Calculated properties

With GGA-PBE, we obtain for stannite-type silver zinc tin sulfide an atomic volume of 24 Å3/atom.
With GGA-PBEsol, we obtain for a 2D sheet of KI (potassium iodide) a conduction band minimum below the vacuum level of 1.7 eV.
With PBE0, we obtain for monoclinic NaCrP2S7 (C2, No. 5) ((001)-plane biaxial strain: +1.2%) a theoretical energy band gap of 3.5 eV.
With GGA-PBE, we obtain for cubic Ba2CrReO6 (Fm-3m, No. 225) (remark: doubtful) a density of 7.807 g/cm3, an avg. NN distance r_NN of 2.165 Å, an a of 8.031 Å and a mean distance between the barium site and the 12 closest atoms of 2.840 Å.
Calculations on orthorhombic La2YTaO7 (Cmmm, No. 65) with r²SCAN (remark: doubtful) yield a m_e* of 0.96 m_e.
With revPBE, we obtain for monoclinic InAlO3 (Cc, No. 9) (uniaxial [010] strain of +1.5%) a theoretical energy band gap of 2.3 eV.
Calculations on hexagonal MoVS4 (P-6m2, No. 187) with rev-vdW-DF2 yield a density of 4.366 g/cm3, an avg. NN distance r_NN of 2.379 Å, an a of 3.164 Å, a c-axis lattice parameter of 12.07 Å and a mean distance between the sulfur site and the 3 closest atoms of 2.379 Å.
With GGA-PBE, we obtain for trigonal PbZnSSe (P3m1, No. 156) (at 2 GPa) an atomic volume of 28 Å3/atom.
Calculations on orthorhombic FeCoPt3Ni3 (Pmm2, No. 25) with PET-OMat-S (machine-learned potential) yield a G_Hill of 94.51 GPa and a Hill Young's modulus E_H of 232.4 GPa.
Experimentally, ZnS (P63mc) has a band gap of 3.85 eV (4H). With HSE06@PBE, we obtain for 4H-zinc sulfide a theoretical E_g^dir of 3.451 eV.
Calculations on InGa2N3 (I-4m2) (-2% uniaxial strain along [001]) with PBE0@PBE yield a theoretical E_g^dir of 2.485 eV.
Calculations on Y6ScInN8 (C2/m) (+2.25% uniaxial strain along [001]) with r2SCAN+rVV10 yield a directionally averaged hole effective mass (harmonic mean) of 0.526 m_e.
With GGA-PBEsol, we obtain for monoclinic V3Hf2Ta3C8 (Pm, No. 6) a DOS near E_F (about ±0.4 eV) of 0.451 states/eV per atom.
Calculations on tetragonal CrTaO4 (chromium tantalate) (I41md, No. 109) (magnetic ordering: ferromagnetic) with PBE0 yield a largest on-site spin moment of 2.882 μ_B.
Calculations on NbAg (P4/nmm) (+1% biaxial strain in the (001) plane, other dimensions held) with r²SCAN yield an avg. NN distance r_NN of 2.808 Å, a minimum first-shell coordination distance d_min of Ag of 2.830 Å and a maximum first-shell bond length around silver of 3.456 Å.
Calculations on monoclinic Ge3Si (C2/m, No. 12) with GFN1-xTB (tight binding) (remark: without LO-TO splitting) yield an ω_max(Γ) of 382 cm-1.
Calculations on rhombohedral ZnSiN2 (zinc silicon nitride) (R3m, No. 160) with PBEsol+D3(BJ) yield an atomic volume of 10 Å3/atom.
Calculations on rhombohedral GeSb2O6 (R3, No. 146) with GGA-PBEsol yield a directionally averaged hole effective mass (harmonic mean) of 2.713 m_e, a G_Hill of 33.92 GPa, a Hill Young's modulus E_H of 87.58 GPa, a C11 of 107.8 GPa and a C12 of 68.20 GPa.
When MoTe2 (P63/mmc) is measured, the volume is 24.96 Å³/atom (diffraction). Calculations on 2H-MoTe2 (P63/mmc) with DFT-LDA yield an atomic volume of 24 Å3/atom.
Calculations on HfFeGe (P-62m) with SevenNet-0 (machine-learned potential) yield a ΔE_f of -0.6 eV atom⁻¹.
As measured, Rh (Fm-3m) has a volume of 13.75 Å³/atom (diffraction). With GGA-PBE, we obtain for face-centered cubic rhodium an atomic volume of 14 Å3/atom.
Calculations on trigonal CoI2 (cobalt(II) iodide) (P-3m1, No. 164) with HSE (remark: doubtful: the run may have ended in a false, metastable or unconverged electronic or spin state) yield a magnetic moment of 0.3 μB/atom.
Calculations on trigonal PbSi3C4 (P3m1, No. 156) with PET-OMat-S (machine-learned potential) yield a bulk modulus of 164 GPa.
When unstrained SiC (phase not stated) is measured, the electron mass is 0.6 m_e (mean value). With revTPSS, we obtain for 2H-SiC (P63mc) (+0.8% biaxial strain in the (10-10) plane) a m_e* of 0.35 m_e.